ScCu2InS4 [I-4], +0.75% isotropic strain within the (100) plane | GGA-PBEsol | atomic volume: 20.6 Å3/atom
2H-gallium monoarsenide | PET-MAD-S 1.6 (machine-learned potential) | atomic volume: 22.8 Å3/atom; vs measured: GaAs (F-43m): volume = 22.59 Å³/atom (diffraction)
WO3 (tungstia) [Cmcm] | GGA-PBE | atomic volume: 14.4 Å3/atom; vs measured: WO3 (P21/c): volume = 13.22 Å³/atom (diffraction)
AlB2-type hafnium diboride | CHGNet 0.3.0 (machine-learned potential) | atomic volume: 10.0 Å3/atom; vs measured: volume = 9.90 Å³/atom (diffraction)